Simulation summary

monoclinic SnSi$_5$Ge$_6$ [Pm, #6], under +1.8% shear between [010] and [100] by GFN1-xTB (tight binding) -> energy relative to the unstrained cell 0.887 meV/atom, shear stress 0.659 GPa
rock-salt lanthanum bismuthide by GGA-PBE -> volume 36.9 Å³/atom
Cd2Ga2O5 [P-3m1] by rev-vdW-DF2 -> lowest optical phonon at the zone centre (negative if imaginary) 37.27 cm⁻¹
Ba2InSbSe5 [Cmc21] by DFT-LDA -> volume 28.6 Å³/atom; vs lab value: volume 29.56 Å³/atom (153 K, diffraction)
rock-salt tin telluride [Fm$\bar{3}$m, #225], +2% biaxial (110) strain at constant perpendicular cell length by PET-MAD-S 1.6 (machine-learned potential) -> energy relative to the unstrained cell 6.810 meV/atom, mean in-plane stress, positive in tension 1.630 GPa
Co1 Cu1 Ir4 O8 [F-43m] by GGA-PBEsol -> formation energy -0.47 eV/atom
tetragonal TlAl$_2$CAs [P4mm, #99], (001)-plane biaxial strain: +3% by revTPSS -> calculated band gap 0.18 eV
tetragonal ordered Cd$_{0.5}$Hg$_{0.5}$S$_{0.5}$Te$_{0.5}$ [P4/mmm, #123] by r2SCAN+SOC -> formation energy -0.27 eV/atom
orthorhombic InGaNAs [Pmm2, #25] by DFT-LDA -> density of states within about 0.2 eV of the Fermi level 0.247 states/eV per atom, mean Fermi velocity 5.218 10⁵ m/s
cubic Rb$_2$VNbO$_6$ (rubidium vanadium niobium oxide) [Fm$\bar{3}$m, #225], at the lattice parameters of Rb$_2$TaNbO$_6$ by GW (G0W0@PBE) -> calculated smallest direct gap 0.957 eV
Sb2SSeTe [R3m] by PET-MAD-S 1.6+D3(BJ) (machine-learned potential) -> volume 27.9 Å³/atom
ordered InTe$_{0.25}$Se$_{0.5}$S$_{0.25}$, 2D sheet by r²SCAN -> mean electron effective mass 0.21 m_e